Simulation summary

compound  space group  system  observed  functional  remark  result
Mo4SSe3Te4  P3m1  +0.8% (0001) biaxial strain  -  LDA  -  strain-induced change in total energy 1.733 meV/atom; direction-averaged in-plane stress σip (positive for tension) 1.577 GPa
C8GeSi7  P3m1  -1.5% strain applied along the [0001] axis  -  PBE  -  theoretical E_gap 2.0 eV
FeCoNi2  Pmm2  -  -  LDA  -  volume 10 Å³ per atom
PbGa2O4  Cc  +1.5% biaxial strain in the (001) plane  -  PBE0@PBE  -  theoretical E_gap 5.4 eV
AuC2GaMn6  P4/mmm  -0.5% (100) biaxial strain  -  SevenNet-l3i5 (machine-learned potential)  -  volume 12 Å³ per atom
La2LuAl3O9  Cmmm  at 6 GPa  -  r2SCAN  -  me* 0.51 m_e
GaInN2  P-4m2  -  -  GFN1-xTB (tight binding)  -  volume 15 Å³ per atom
Li3Fe3PtO8  R-3m  -  -  PBEsol  not the ground state  enthalpy of formation -1.4 eV per atom
In3SbTe6  -  2D sheet  -  PBEsol  doubtful  electron affinity (EA) 5.1 eV
C2N3Ti5  I4/mmm  -1% (110) biaxial strain  -  PBEsol  -  relative change in the (110) interplanar spacing 0.413 %
Cu2GaInO4  P-3m1  +0.5% strain applied along the [0001] axis  -  MACE-MPA-0+D3(BJ) (machine-learned potential)  without LO-TO splitting  highest Γ-point phonon frequency 670 1/cm
4H-zinc sulfide  -  -  band gap = 3.85 eV (4H)  r2SCANh  -  theoretical E_gap 3.5 eV
SnSi2Ge3  P3m1  +1% uniaxial strain along [0001]  -  revPBE  -  volume 26 Å³ per atom
hafnium germanate (HfGeO4)  C2/m  -  -  SevenNet-0 (machine-learned potential)  -  enthalpy of formation -2.6 eV per atom
3R-lithium titanium disulfide  -  -  -  PBEsol  -  elastic-constant Debye temperature TD 513.9 K
AgAuO8Re2  I-4  -  -  MACE-MPA-0+D3(BJ) (machine-learned potential)  doubtful: it relaxed to a cell whose proportions differ from the given one's by over 8%; without LO-TO splitting  highest Γ-point phonon frequency 921 1/cm
AlGa3NP3  R3m  -  -  PET-OMAD-S (machine-learned potential)  -  elastic modulus C44 49.20 GPa; Poisson's ratio (Hill) 0.263; empirical Vickers hardness estimate 8.206 GPa; speed of sound (longitudinal, polycrystalline) 6.450 km s⁻¹; speed of sound (shear waves, polycrystal) 3.660 km s⁻¹; elastic-constant Debye temperature TD 466.1 K
Fe4SrZr  F-43m  at a pressure of 8 GPa  -  MACE-MPA-0 (machine-learned potential)  -  volume 15 Å³ per atom
hexagonal close-packed lithium  -  -  -  MACE-MPA-0 (machine-learned potential)  -  energy relative to bcc 1.40 meV/atom
AsSbSeTe2  Imm2  -  -  PET-MAD-S 1.6 (machine-learned potential)  -  enthalpy of formation 0.1 eV per atom
IrRu3  R-3m  -  -  SevenNet-0 (machine-learned potential)  -  volume 14 Å³ per atom
cupric oxide (CuO)  P4_2/mmc  at a pressure of 4 GPa  -  PBE  -  DOS within ~0.2 eV of EF 0.567 states/eV per atom; Fermi velocity averaged over the Fermi surface 2.910 10⁵ m/s
CaFe4Ta  F-43m  +3% (001) biaxial strain  -  PBEsol  -  net magnetization 1.0 μB per atom
bismuth (Bi)  Im-3m  -  Bi (R-3m): volume = 35.39 Å³/atom (diffraction)  PBE  -  volume 32 Å³ per atom
O2SnZn  P2_1/m  -  -  r2SCAN+rVV10  -  enthalpy of formation -1.4 eV per atom
rhombohedral BaTiO3  R3m  +2% biaxial strain in the (0001) plane  unstrained BaTiO3 (P4mm): band gap = 3.4 eV  PBE0  -  theoretical E_gap 4.8 eV
Cu2O4PbTi  I-4m2  at a pressure of 5 GPa  -  PBE  -  ΔV/V0 -3.987 %
Mg4MnO5  P3m1  -  -  PBE+U  -  unit cell dimension a 3.334 Å; c lattice constant 26.11 Å
HfNbO4  P-4m2  at a pressure of 5 GPa  -  PBEsol  -  unit cell dimension a 3.521 Å; c lattice constant 4.986 Å; calculated density 9.010 g/cm^3; mean nearest-neighbour distance 2.044 Å; min. Hf–1NN distance 2.054 Å; maximum first-shell Hf–neighbour separation r_max 2.297 Å
Al3InP2Sb2  R3m  -  -  SevenNet-0 (machine-learned potential)  -  minimum optical phonon frequency ω_min at the Γ point (imaginary modes negative) 38.69 1/cm
Hf3NbFe8  P3m1  +0.8% uniaxial strain along [0001]  -  PBE  -  ⟨ε⊥⟩ -0.209 %
FeIP  Pmn2_1  -1% strain applied along the [010] axis  -  PBEsol+U  -  volume 17 Å³ per atom